[rev-vdW-DF2] CdSe (space group P63/mmc), starting model isostructural with NiAs: V/N = 23.5 Å^3/atom; vs measured: CdSe (P63mc): volume = 28.05 Å³/atom (diffraction)
[MVS] face-centered cubic Au: calculated VBM–CBM gap = 0.00 eV; vs measured: band gap = 0 eV (a metal, no gap)
[PBEsol] ordered AgAl0.5Ga0.5O2 (space group C2/m), at the lattice parameters of Ag2CrGaO4: calculated VBM–CBM gap = 0.99 eV
[rev-vdW-DF2] Ga2Mg2S5 (space group P-3m1), -2% biaxial strain parallel to (0001): V/N = 19.6 Å^3/atom
[r²SCAN] Nb2CrHfC4 (space group C2/m), ferromagnetic (110) planes stacked antiferromagnetically: net magnetization = 0.00 μB/atom
[PBEsol] rutile GeO2 (space group P42/mnm), uniaxial strain ε = +0.5% along [100]: strain energy = 0.103 meV per atom, uniaxial normal stress (compression negative) = 0.904 GPa
[PBEsol] NiPtFe3Mn (space group Pmm2) (remark: doubtful): formation enthalpy = -0.05 eV/atom
[rVV10] C12H8AgN5Se3 (space group C2): calculated smallest valence-to-conduction band gap at the same k-point = 0.385 eV
[SCAN+rVV10] Po3AsP (space group P2/c), +2.25% biaxial strain parallel to (100): V/N = 28.8 Å^3/atom
[Stillinger-Weber (force field)] ordered Hg0.25Zn0.75S0.75Te0.25 (space group R3m), +1.6% biaxial strain parallel to (0001): V/N = 23.2 Å^3/atom
[HSE06+D3] C6H18AlCl3N2 (space group Pnma), +2% strain along the [100] axis, no transverse cell relaxation: nearest-neighbor distance averaged over all atoms = 1.260 Å, distance from aluminum to the closest atom in its first coordination shell = 2.171 Å, longest center-to-vertex distance in the Al coordination polyhedron = 2.187 Å
[r²SCAN] OsFe2B3 (space group R32): V/N = 8.9 Å^3/atom
[PBEsol] Cs2AgAuCl6 (space group I4/mmm), +1.6% uniaxial strain along [001] (remark: doubtful): mean high-frequency relative permittivity = 9.514, long-wavelength index of refraction (isotropic average) = 3.084
[r2SCAN50] HfHg3Se2Br6 (space group P21/c), applied [100]–[010] shear of +3.38%: calculated VBM–CBM gap = 5.68 eV
[PBEsol] Mn2Zr2CSi2 (space group I4/mmm): formation enthalpy = -0.74 eV/atom
[LAK] ordered TiSe1.5Te0.5 (space group P3m1) (remark: doubtful: it includes the strain energy of another functional's geometry): formation enthalpy = -0.94 eV/atom
[vdW-DF2] BiIrTe (space group Pmn21): incompressibility = 75 GPa
[PET-OMat-S (machine-learned potential)] Pb2TiCaO6 (space group P4mm), +1.5% biaxial strain parallel to (001) (remark: doubtful: it relaxed to a cell whose proportions differ from the given one's by over 8%): strain energy = 2.704 meV per atom, average of the two in-plane principal stresses (tension taken as positive) = 1.790 GPa
[B3PW91] SbS (space group C2/c), 3 GPa: calculated VBM–CBM gap = 1.11 eV
[PET-OMAD-S (machine-learned potential)] ScYCTe (space group P63mc) (remark: without LO-TO splitting): highest optical phonon frequency at Γ = 458 cm⁻¹
[MS-PBEl] NiTiHf2Si4 (space group Pmm2) (remark: doubtful: it includes the strain energy of another functional's geometry): formation enthalpy = -0.38 eV/atom
[r²SCAN] Li5AsO5 (space group C2/m): formation enthalpy = -2.02 eV/atom
[r2SCAN+D3(BJ)] C8H8OSe2 (space group P-1), 2 GPa: hole conductivity effective mass (directional harmonic mean) = 2.110 m₀
[PBEsol+DMFT] IrFeNi6 (space group P-3m1): maximum dynamically screened moment of a d shell in the paramagnetic state = 2.701 μB, max. d-shell μ_inst = 2.873 μB